Computed values

Within r2SCAN meta-GGA, cubic LiCu₃ (Pm3̄m) (+3.6% shear strain between [110] and [001]) (remark: without LO-TO splitting) is found to have a maximum zone-center phonon frequency (no LO-TO splitting) of 445 cm-1.
TiSiC2 (P3m1) was studied in DFT (PBEsol) (remark: without LO-TO splitting), where its maximum zone-center phonon frequency (no LO-TO splitting) equals 722 cm-1.
When LiCoO2 (R-3m) is measured, the highest zone-centre phonon is 595 cm⁻¹ (rhombohedral layered, Raman spectroscopy). layered LiCoO2 (R-3m) was studied in DFT (PBEsol) (remark: without LO-TO splitting), where its maximum zone-center phonon frequency (no LO-TO splitting) equals 586 cm-1.
Na2AgPO4 (I-42m) was studied in DFT (PBEsol) (remark: without LO-TO splitting), where its maximum zone-center phonon frequency (no LO-TO splitting) equals 967 cm-1.
tetragonal CdAs₂ (I4₁22) (-2.25% uniaxial strain along [110]) was studied in PET-OMat-S (machine-learned potential) (remark: without LO-TO splitting), where its maximum zone-center phonon frequency (no LO-TO splitting) equals 243 cm-1.
orthorhombic CuSb₂ (Pnnm) was studied in r2SCAN meta-GGA (remark: without LO-TO splitting), where its maximum zone-center phonon frequency (no LO-TO splitting) equals 191 cm-1.
Within DFT (PBEsol), rhombohedral CoCrO₃ (R3̄) (remark: without LO-TO splitting) is found to have a maximum zone-center phonon frequency (no LO-TO splitting) of 613 cm-1.
Within r2SCAN meta-GGA, orthorhombic ordered Ga₀.₅Al₀.₅BP₂ (Amm2) (-1% biaxial strain in the (001) plane) (remark: without LO-TO splitting) is found to have a maximum zone-center phonon frequency (no LO-TO splitting) of 686 cm-1.
Within PET-OMat-S (machine-learned potential), hexagonal HfAl₂ (P6/mmm) (remark: without LO-TO splitting) is found to have a maximum zone-center phonon frequency (no LO-TO splitting) of 390 cm-1.
tetragonal Co₂PdPt₅ (I4/mmm) (+2.4% uniaxial strain along [001]) was studied in DFT (PBEsol) (remark: without LO-TO splitting), where its maximum zone-center phonon frequency (no LO-TO splitting) equals 237 cm-1.
rhombohedral ordered AlTe₀.₅S₀.₅ (R3m) was studied in DFT-LDA (remark: without LO-TO splitting), where its maximum zone-center phonon frequency (no LO-TO splitting) equals 338 cm-1.
tetragonal MoRhCu₂ (P4/mmm) was studied in HSE06 hybrid DFT (remark: doubtful: it relaxed to a cell whose proportions differ from the given one's by over 8%; without LO-TO splitting), where its maximum zone-center phonon frequency (no LO-TO splitting) equals 233 cm-1.